First-principles data

| Compound | Space group | System | Functional | Remark | Result | experiment |
|---|---|---|---|---|---|---|
| Cd2HgSeTe2 | P3m1, No. 156 | neutral V_Te center (site 3 of 4), pure-element reservoirs, 36-atom supercell | r²SCAN+D3(BJ)+SOC | doubtful: it includes the strain energy of another functional's geometry | formation energy 1.6 eV | - |
| ScRuGa3 | Pm-3m | Zn substituting for Ga (14-fold site), 1 in 18 | HSE06 | doubtful | substitution energy 0.3 eV | - |
| ScHfTi2Sb2 | I4mm | - | r²SCAN+SOC | - | density of states within about 0.2 eV of the Fermi level 0.743 states/eV per atom | - |
| zinc cadmium mercury oxide (ZnCd3Hg2O6) | Cm, No. 8 | - | PBEsol | - | density 8.790 g/cm³; mean distance to the nearest neighbour 2.099 Å; lattice constant a 17.71 Å; lattice constant b 3.339 Å; lattice constant c 5.792 Å; β of the conventional cell 96.94 ° | - |
| cesium lead chloride (CsPb2Cl5) | Immm, No. 71 | - | r²SCAN+rVV10 | - | formation energy -1.7 eV per atom | - |
| strontium vanadium oxide (SrVO3) | R-3m, No. 166 | - | PBEsol | - | volume 11 Å³ per atom | SrVO3 (Pm-3m): volume 11.32 Å³/atom (diffraction) |
| Ba3SrPt3 intermetallic | R-3, No. 148 | - | HSE06 | - | theoretical band gap 0.0 eV | - |
| Co2AgCu4 intermetallic | R3m, No. 160 | Au_Co center (site 1 of 2), 25% Au doping | PBEsol | - | lattice constant a 2.618 Å; lattice constant c 44.30 Å; mean distance from the doped site to its 12 nearest neighbours 2.684 Å; change in volume per atom 4.865 % | - |
| Pd3Ag13 intermetallic | Amm2, No. 38 | Li_Pd center (next to 11 Ag and 1 Pd), sublattice concentration 1/6 | LDA | doubtful: it includes the strain energy of another functional's geometry | substitution energy -0.4 eV | - |
| SbAs3Te6 | P21/m | Si substituting for As (site 1 of 3), 1 in 12 | PET-OMat-S+D3(BJ) (machine-learned potential) | - | substitution energy 0.0 eV | - |
| Ta2Nb5Pd intermetallic | I4/mmm, No. 139 | neutral Ta_Pd center, supercell size: 32 atoms | r²SCAN+SOC | - | density of states within about 0.4 eV of the Fermi level 1.041 states/eV per atom | - |
| Sc4CS3(100) surface | I4/mmm, No. 139 | 10.1 Å thick | r²SCAN+D3(BJ) | - | work function 2.8 eV | - |